First-principles data

Calculations on trigonal Mo2SeTe3 (No. 156) ([0001] axis strained by +2%, remaining dimensions unchanged) with rVV10 (remark: without LO-TO splitting) yield a maximum zone-center phonon frequency (no LO-TO splitting) of 294 cm-1. Calculations on trigonal Se (P3221) (+1.6% biaxial strain in the (10-10) plane) with vdW-DF-cx yield a cell volume per atom of 25 A^3/atom. When unstrained Se (P3221) is measured, the volume is 27.10 Å³/atom (diffraction). With r2SCAN+rVV10, we obtain for orthorhombic TiCrCN (No. 47) a total magnetic moment per atom of 0.0 μ_B/atom. With r²SCAN, we obtain for CuZn2GaSe4 (R3m) (+2% biaxial strain in the (0001) plane) a unit-cell edge length a of 4.096 angstrom, a c of 38.54 angstrom, a crystal density of 5.160 g/cc, an avg. NN distance rNN of 2.421 angstrom, a minimum first-shell distance around Se of 2.380 angstrom and a longest Se–neighbour distance in the first coordination sphere of 2.653 angstrom. With r2SCAN+rVV10, we obtain for rhombohedral Sn2Cu4SiGeO12 (No. 146) a calculated energy gap of 0.0 eV. Calculations on monoclinic Co4Mn3WP4 (No. 6) with PBE yield a density of states N(E) averaged over approximately EF ± 0.4 eV of 0.576 states/eV per atom, a DOS spin polarization near EF of -9.39 % and a maximum site-projected spin moment of 2.916 μ_B. With PET-OMat-S (machine-learned potential), we obtain for tetragonal InAgKCsCl6 (No. 131) an E_f of -1.5 eV per atom. Calculations on tetragonal Ga8CoGd2 (No. 123) with PBE+U yield a maximum site-projected spin moment of 6.910 μ_B. Calculations on trigonal Cd2SeTe (No. 156) with PBE yield a crystal density of 5.413 g/cc, an avg. NN distance rNN of 2.735 angstrom, a unit-cell edge length a of 4.536 angstrom, a c of 7.426 angstrom and a mean distance d_avg of the 4 nearest atoms from the Cd site of 2.782 angstrom. With PBEsol, we obtain for tetragonal SnHfSr3O7 (No. 107) (biaxial ε∥ = +2.25%, (001) plane) a harmonic mean of the directional hole effective masses of 1.354 m₀, an energy difference ΔE with respect to the unstrained lattice of 11.91 meV/atom and a mean biaxial stress (tension positive) of 5.858 GPa. Calculations on 2H-carborundum (No. 186) with r²SCAN yield a Voigt–Reuss–Hill shear modulus of 202.7 GPa, an E_VRH of 469.2 GPa, a relative energy vs. the R-3m polymorph of -377.6 meV/atom, a polycrystalline Poisson's ratio ν (Hill average) of 0.158 and an empirical Vickers hardness estimate of 30.60 GPa. In the lab, SiC (4H, P63mc) shows a Poisson's ratio of 0.14 (single crystal, 298 K). In the lab, SiC (6H, P63mc) shows a Young's modulus of 450 GPa (approximate value). In the lab, SiC (phase not stated) shows a shear modulus of 169 GPa (296 K, listed among synthetic fibers) and a Knoop hardness of 2500 kgf/mm² (CVD). With PET-MAD-S 1.6 (machine-learned potential), we obtain for an isolated sheet of SbVC2 (both in-plane lattice constants changed by -1.2%) an energy difference ΔE with respect to the unstrained lattice of 5.305 meV/atom and an average in-plane stress (tensile positive) of -3.022 N/m. Calculations on hexagonal AlInTi4C2 (No. 187) (biaxial ε∥ = +3%, (0001) plane) with r²SCAN yield a calculated energy gap of 0.0 eV. Calculations on triclinic Li3AlAs2Mo2O14 (No. 2) ([001] axis strained by +2.4%, remaining dimensions unchanged) with PBE yield an avg. NN distance rNN of 1.803 angstrom, a minimum first-shell distance around Li of 2.079 angstrom and a longest Li–neighbour distance in the first coordination sphere of 2.441 angstrom. With r2SCAN+rVV10, we obtain for monoclinic PtHfS4 (No. 10) (biaxial ε∥ = -2.4%, (100) plane) an electron effective mass of 0.43 m₀. With PBE, we obtain for SiSn (I-4m2) a cell volume per atom of 22 A^3/atom. Calculations on monoclinic Ni2Ir2SiGe3 (No. 6) (under an applied pressure of 4 GPa) with AM05 (remark: doubtful: the k-mesh, or the interpolation on it, may be too coarse) yield a density of states N(E) averaged over approximately EF ± 0.2 eV of 0.330 states/eV per atom. Calculations on trigonal InAuAsCl (No. 156) with LDA yield a density of states N(E) averaged over approximately EF ± 0.2 eV of 0.461 states/eV per atom. Calculations on CdMnO2 (P3m1) with LDA yield a density of states N(E) averaged over approximately EF ± 0.4 eV of 0.187 states/eV per atom, a DOS spin polarization near EF of 55.56 % and a maximum site-projected spin moment of 4.477 μ_B. With HSE06@PBE, we obtain for a sheet of WMoSe3Te (+1.5% uniaxial strain along a shortest lattice vector, other dimensions held) a calculated direct gap Eg,dir of 1.859 eV. With r²SCAN, we obtain for Y2Sc5N7 (R-3m) (-2.25% biaxial strain in the (0001) plane, other dimensions held) an energy difference ΔE with respect to the unstrained lattice of 21.04 meV/atom and a mean biaxial stress (tension positive) of -12.26 GPa. With PBE+D3, we obtain for wurtzite aluminium nitride (No. 186) a Voigt–Reuss–Hill shear modulus of 122.6 GPa, an E_VRH of 305.4 GPa, a C11 of 383.6 GPa, a C12 of 133.8 GPa and a C13 of 102.7 GPa. When it is measured, the shear modulus is 131 GPa, the Young's modulus is 300 GPa (technical ceramic, density 3.0 g/cm3), the C11 is 411 GPa (wurtzite, single crystal, Brillouin scattering), the C12 is 149 GPa and the C13 is 100 GPa (wurtzite, 300 K). With LDA, we obtain for orthorhombic indium monoantimonide (No. 59) a cell volume per atom of 26 A^3/atom. Measurements on InSb (F-43m) find a volume of 33.98 Å³/atom (diffraction). Calculations on monoclinic NbTaSc2O8 (No. 3) ([100] axis strained by +2.4%, remaining dimensions unchanged) with HSE06 yield a calculated energy gap of 5.1 eV. Calculations on tetragonal WSnO5 (No. 107) with BLYP yield a cell volume per atom of 20 A^3/atom. With PET-MAD-S 1.6 (machine-learned potential), we obtain for trigonal AlGaP2 (No. 156) a Voigt–Reuss–Hill shear modulus of 48.85 GPa, an E_VRH of 121.9 GPa, a C11 of 151.2 GPa, a C12 of 52.17 GPa, a C13 of 35.12 GPa and a C33 of 178.4 GPa. With PET-MAD-S 1.6 (machine-learned potential), we obtain for sinoite (disilicon dinitride oxide) (biaxial ε∥ = -1.5%, (001) plane) a cell volume per atom of 12 A^3/atom. When unstrained Si2N2O (Cmc21) is measured, the volume is 11.76 Å³/atom (diffraction). Calculations on tetragonal yttrium orthoniobate (No. 115) with AM05 (remark: without LO-TO splitting) yield a maximum zone-center phonon frequency (no LO-TO splitting) of 644 cm-1. When YNbO4 (M fergusonite (monoclinic), C2/c) is measured, the highest zone-centre phonon is 815 cm⁻¹ (powder, Raman-active modes only, Raman spectroscopy). With PET-OMAD-S (machine-learned potential), we obtain for cubic InAuCuPd (No. 216) (under an applied pressure of 5 GPa) a cell volume per atom of 15 A^3/atom. Calculations on tetragonal InMn2NaTe4 (No. 121) with SevenNet-l3i5+D3(BJ) (machine-learned potential) yield a cell volume per atom of 33 A^3/atom. With PET-OMAD-S (machine-learned potential), we obtain for MnP-type NiSi (Pnma) (at 20 GPa) (remark: without LO-TO splitting) a maximum zone-center phonon frequency (no LO-TO splitting) of 455 cm-1. In experiments on NiSi (Pnma), the highest zone-centre phonon is 398 cm⁻¹ (film, Raman scattering at room temperature). With PBEsol, we obtain for tetragonal Ti2La3N3O4 (No. 119) (uniaxial [001] strain of -1.5%) a harmonic mean of the directional hole effective masses of 0.530 m₀, an energy difference ΔE with respect to the unstrained lattice of 2.117 meV/atom and an applied uniaxial stress (σ > 0 for tension) of -3.383 GPa.